{"compound": "Ca₄Zr₄S₇O₅", "space_group": "P1, #1", "method": "SevenNet-l3i5 (machine-learned potential)", "shear modulus (Hill average) [GPa]": 26.37, "Young's modulus (Hill average) [GPa]": 69.16, "highest zone-centre vibration of the computed cell [cm⁻¹]": 708.4, "Poisson's ratio (Hill average)": 0.311, "longitudinal speed of sound in a polycrystal [km/s]": 5.253, "transverse speed of sound in a polycrystal [km/s]": 2.748}
{"compound": "cesium lead tin chloride (Cs₂PbSnCl₆)", "space_group": "P4/mmm, #123", "method": "PET-OMAD-S (machine-learned potential)", "shear modulus (Hill average) [GPa]": 10.01, "Young's modulus (Hill average) [GPa]": 26.40, "elastic constant C11 [GPa]": 37.25, "elastic constant C12 [GPa]": 27.94, "elastic constant C13 [GPa]": 7.54, "elastic constant C33 [GPa]": 57.92}
{"compound": "intermetallic NiAuAg₆In₄", "space_group": "Cm, #8", "method": "PET-OMat-S (machine-learned potential)", "shear modulus (Hill average) [GPa]": 17.90, "Young's modulus (Hill average) [GPa]": 49.90, "highest zone-centre vibration of the computed cell [cm⁻¹]": 160.2, "energy of mixing from NiAg3In2 and AuAg3In2 in the Pm structure [meV/atom]": -0.860, "Poisson's ratio (Hill average)": 0.394, "longitudinal speed of sound in a polycrystal [km/s]": 3.188}
{"compound": "Si₃Ge₂Sn", "space_group": "P3m1, #156", "method": "SevenNet-l3i5 (machine-learned potential)", "shear modulus (Hill average) [GPa]": 32.93, "Young's modulus (Hill average) [GPa]": 84.82, "elastic constant C11 [GPa]": 114.8, "elastic constant C12 [GPa]": 47.86, "elastic constant C13 [GPa]": 40.44, "elastic constant C33 [GPa]": 112.6}
{"compound": "tungsten aluminum nitride (WAlN₂)", "space_group": "P3m1, #156", "method": "SevenNet-0 (machine-learned potential)", "shear modulus (Hill average) [GPa]": 41.95, "Young's modulus (Hill average) [GPa]": 116.8, "elastic constant C11 [GPa]": 220.9, "elastic constant C12 [GPa]": 134.2, "elastic constant C13 [GPa]": 136.9, "elastic constant C33 [GPa]": 438.9}
{"compound": "Cd₆SeSTe₄", "space_group": "P3, #143", "method": "PET-OMat-S+D3(BJ) (machine-learned potential)", "shear modulus (Hill average) [GPa]": 12.51, "Young's modulus (Hill average) [GPa]": 34.28, "highest zone-centre vibration of the computed cell [cm⁻¹]": 259.4, "energy of mixing from Cd3SeTe2 and Cd3STe2 in the P31m structure [meV/atom]": -0.654, "Poisson's ratio (Hill average)": 0.370, "longitudinal speed of sound in a polycrystal [km/s]": 3.285}
{"compound": "ordered WSe₁.₅Te₀.₅", "space_group": "C2/m, #12", "method": "PET-MAD-S 1.6+D3(BJ) (machine-learned potential)", "shear modulus (Hill average) [GPa]": 22.69, "Young's modulus (Hill average) [GPa]": 57.76, "Poisson's ratio (Hill average)": 0.273}
{"compound": "NaScAg2As2", "space_group": "P-62m", "method": "PET-MAD-S 1.6 (machine-learned potential)", "shear modulus (Hill average) [GPa]": 30.22, "Young's modulus (Hill average) [GPa]": 77.78, "elastic constant C11 [GPa]": 114.4, "elastic constant C12 [GPa]": 45.86, "elastic constant C13 [GPa]": 38.87, "elastic constant C33 [GPa]": 81.35}
{"compound": "Cd₂HgZn₂Se₄S", "space_group": "Cm, #8", "method": "PET-OMAD-S (machine-learned potential)", "shear modulus (Hill average) [GPa]": 19.56, "Young's modulus (Hill average) [GPa]": 52.65, "highest zone-centre vibration of the computed cell [cm⁻¹]": 288.8, "energy of mixing from Cd2HgZn2S5 and Cd2HgZn2Se5 in the Cm structure [meV/atom]": 1.385}
{"compound": "zinc-blende HgTe", "method": "DFT-LDA", "shear modulus (Hill average) [GPa]": 14.54, "Young's modulus (Hill average) [GPa]": 39.49, "elastic constant C11 [GPa]": 57.27, "elastic constant C12 [GPa]": 41.09, "elastic constant C44 [GPa]": 21.51, "Poisson's ratio (Hill average)": 0.358, "experiment": "shear modulus 14.7 GPa, Young's modulus 39.4 GPa (290 K, Hill average from single-crystal stiffnesses), C11 53.61 GPa (single crystal, 298 K), C12 38.1 GPa (zincblende, 290 K), C44 20.4 GPa (single crystal, 290 K), Poisson's ratio 0.344 (isotropic average of measured elastic constants)"}
{"compound": "In₃PSb₂", "space_group": "Pmm2, #25", "method": "SevenNet-l3i5 (machine-learned potential)", "shear modulus (Hill average) [GPa]": 17.46, "Young's modulus (Hill average) [GPa]": 46.14, "highest zone-centre vibration of the computed cell [cm⁻¹]": 297.0, "Poisson's ratio (Hill average)": 0.321, "Vickers hardness (empirical estimate) [GPa]": 2.637, "longitudinal speed of sound in a polycrystal [km/s]": 3.572}
{"compound": "SnSiGeO₆", "space_group": "P1, #1", "method": "rigid-ion Morse (force field)", "shear modulus (Hill average) [GPa]": 13.04, "Young's modulus (Hill average) [GPa]": 29.43, "highest zone-centre vibration of the computed cell [cm⁻¹]": 1003, "energy of mixing from SnSi2O6 and SnGe2O6 in the C2 structure [meV/atom]": 4.650, "Poisson's ratio (Hill average)": 0.128, "longitudinal speed of sound in a polycrystal [km/s]": 2.917}
{"compound": "yttrium tantalum niobium oxide (Y₂TaNbO₈)", "space_group": "C2, #5", "method": "SevenNet-l3i5 (machine-learned potential)", "shear modulus (Hill average) [GPa]": 59.61, "Young's modulus (Hill average) [GPa]": 156.4, "highest zone-centre vibration of the computed cell [cm⁻¹]": 786.1, "energy of mixing from YNbO4 and YTaO4 in the C2/c structure [meV/atom]": 0.364, "Poisson's ratio (Hill average)": 0.312, "longitudinal speed of sound in a polycrystal [km/s]": 5.876}
{"compound": "Mg₂ZnSi₃N₆", "space_group": "P31m, #157", "method": "GGA-PBE", "shear modulus (Hill average) [GPa]": 85.72, "Young's modulus (Hill average) [GPa]": 216.8, "highest zone-centre vibration of the computed cell [cm⁻¹]": 1014, "energy of mixing from ZnSiN2 and MgSiN2 in the P3m1 structure [meV/atom]": -7.672}
{"compound": "ordered Hf₀.₆Zr₀.₄C", "space_group": "R3̄m, #166", "method": "PET-MAD-S 1.6 (machine-learned potential)", "shear modulus (Hill average) [GPa]": 166.3, "Young's modulus (Hill average) [GPa]": 395.9, "elastic constant C11 [GPa]": 428.1, "elastic constant C12 [GPa]": 97.75, "elastic constant C13 [GPa]": 112.9, "elastic constant C33 [GPa]": 411.6}
{"compound": "ordered InAs₀.₂₅P₀.₇₅", "space_group": "P4̄3m, #215", "method": "GGA-PBE", "shear modulus (Hill average) [GPa]": 29.57, "Young's modulus (Hill average) [GPa]": 75.59, "energy of mixing from InAs and InP in the F-43m structure [meV/atom]": 5.414, "Vickers hardness (empirical estimate) [GPa]": 4.465, "longitudinal speed of sound in a polycrystal [km/s]": 4.483}
{"compound": "Fe₆Sn₂GeSi₃", "space_group": "P6̄m2, #187", "method": "PET-OMat-S (machine-learned potential)", "shear modulus (Hill average) [GPa]": 25.67, "Young's modulus (Hill average) [GPa]": 72.19, "elastic constant C11 [GPa]": 204.3, "elastic constant C12 [GPa]": 200.9, "elastic constant C13 [GPa]": 48.84, "elastic constant C33 [GPa]": 193.2}
{"compound": "Ga4Al3P7", "space_group": "R3m", "method": "PET-OMAD-S (machine-learned potential)", "shear modulus (Hill average) [GPa]": 43.91, "Young's modulus (Hill average) [GPa]": 111.4, "elastic constant C11 [GPa]": 147.8, "elastic constant C12 [GPa]": 50.86, "elastic constant C13 [GPa]": 42.00, "elastic constant C33 [GPa]": 157.4}
{"compound": "Ge3Si2C", "space_group": "Imm2", "method": "PET-MAD-S 1.6 (machine-learned potential)", "shear modulus (Hill average) [GPa]": 66.27, "Young's modulus (Hill average) [GPa]": 162.3}
{"compound": "Ga₄Al₂As₅N", "space_group": "Pm, #6", "method": "PET-OMat-S (machine-learned potential)", "shear modulus (Hill average) [GPa]": 40.85, "Young's modulus (Hill average) [GPa]": 102.4, "highest zone-centre vibration of the computed cell [cm⁻¹]": 595.3, "energy of mixing from Ga2AlN3 and Ga2AlAs3 in the Pm structure [meV/atom]": 108.4, "Poisson's ratio (Hill average)": 0.253, "Vickers hardness (empirical estimate) [GPa]": 6.168}
{"compound": "AgPd3Zn4", "space_group": "R-3m", "method": "SevenNet-0 (machine-learned potential)", "shear modulus (Hill average) [GPa]": 23.38, "Young's modulus (Hill average) [GPa]": 65.70, "elastic constant C11 [GPa]": 135.0, "elastic constant C12 [GPa]": 93.50, "elastic constant C13 [GPa]": 98.90, "elastic constant C33 [GPa]": 210.0}
{"compound": "CuAg₂TaS₂Te₂", "space_group": "Cmm2, #35", "method": "PET-OMat-S (machine-learned potential)", "shear modulus (Hill average) [GPa]": 14.73, "Young's modulus (Hill average) [GPa]": 37.05, "highest zone-centre vibration of the computed cell [cm⁻¹]": 386.7, "energy of mixing from Cu3TaS2Te2 and Ag3TaS2Te2 in the Cmm2 structure [meV/atom]": -9.579}
{"compound": "zinc bismuth oxide (ZnBi₂O₆)", "space_group": "Pmn2₁, #31", "method": "GGA-PBEsol", "shear modulus (Hill average) [GPa]": 43.06, "Young's modulus (Hill average) [GPa]": 111.2, "Poisson's ratio (Hill average)": 0.291, "longitudinal speed of sound in a polycrystal [km/s]": 4.274, "transverse speed of sound in a polycrystal [km/s]": 2.319, "elastic Debye temperature [K]": 324.8}
{"compound": "nickel ruthenium silicide (NiRu₃Si₈)", "space_group": "Pm3̄m, #221", "method": "PET-OMat-S (machine-learned potential)", "shear modulus (Hill average) [GPa]": 50.45, "Young's modulus (Hill average) [GPa]": 137.0, "highest zone-centre vibration of the computed cell [cm⁻¹]": 364.2, "Poisson's ratio (Hill average)": 0.358, "longitudinal speed of sound in a polycrystal [km/s]": 6.450, "transverse speed of sound in a polycrystal [km/s]": 3.035}
{"compound": "intermetallic Li₃Cd", "space_group": "Pm3̄m, #221", "method": "MACE-MPA-0 (machine-learned potential)", "shear modulus (Hill average) [GPa]": 10.45, "Young's modulus (Hill average) [GPa]": 27.17, "Poisson's ratio (Hill average)": 0.300}
{"compound": "InGaSb2", "space_group": "P3m1", "method": "GGA-PBEsol", "remark": "doubtful", "shear modulus (Hill average) [GPa]": 23.14, "Young's modulus (Hill average) [GPa]": 59.54, "elastic constant C11 [GPa]": 77.41, "elastic constant C12 [GPa]": 33.39, "elastic constant C13 [GPa]": 25.04, "elastic constant C33 [GPa]": 97.14}
{"compound": "intermetallic Cr₃Fe₂", "space_group": "C2/m, #12", "method": "MEAM (force field)", "shear modulus (Hill average) [GPa]": 90.22, "Young's modulus (Hill average) [GPa]": 233.3, "Poisson's ratio (Hill average)": 0.293, "longitudinal speed of sound in a polycrystal [km/s]": 6.415, "transverse speed of sound in a polycrystal [km/s]": 3.471, "elastic Debye temperature [K]": 505.5}
{"compound": "ordered AlAs₀.₇₅P₀.₂₅", "space_group": "P6₃mc, #186", "method": "PET-OMat-S (machine-learned potential)", "shear modulus (Hill average) [GPa]": 41.89, "Young's modulus (Hill average) [GPa]": 104.5, "elastic constant C11 [GPa]": 129.5, "elastic constant C12 [GPa]": 45.63, "elastic constant C13 [GPa]": 31.43, "elastic constant C33 [GPa]": 145.7}
{"compound": "In3Al3S2Se4", "space_group": "Cm", "method": "SevenNet-l3i5+D3(BJ) (machine-learned potential)", "shear modulus (Hill average) [GPa]": 10.86, "Young's modulus (Hill average) [GPa]": 28.33, "highest zone-centre vibration of the computed cell [cm⁻¹]": 393.3}
{"compound": "intermetallic IrCo₂NiAl₄", "space_group": "Pmmm, #47", "method": "MACE-MPA-0 (machine-learned potential)", "shear modulus (Hill average) [GPa]": 97.07, "Young's modulus (Hill average) [GPa]": 250.4, "Poisson's ratio (Hill average)": 0.290}
{"compound": "intermetallic W₂Mo₅", "space_group": "C2/m, #12", "method": "EAM (force field)", "shear modulus (Hill average) [GPa]": 132.8, "Young's modulus (Hill average) [GPa]": 346.7, "Poisson's ratio (Hill average)": 0.305, "longitudinal speed of sound in a polycrystal [km/s]": 6.097, "transverse speed of sound in a polycrystal [km/s]": 3.228, "elastic Debye temperature [K]": 428.3}
{"compound": "titanium iridium nickel germanide (Ti₂IrNiGe₂)", "space_group": "Pmn2₁, #31", "method": "PET-OMat-S (machine-learned potential)", "shear modulus (Hill average) [GPa]": 70.97, "Young's modulus (Hill average) [GPa]": 186.6}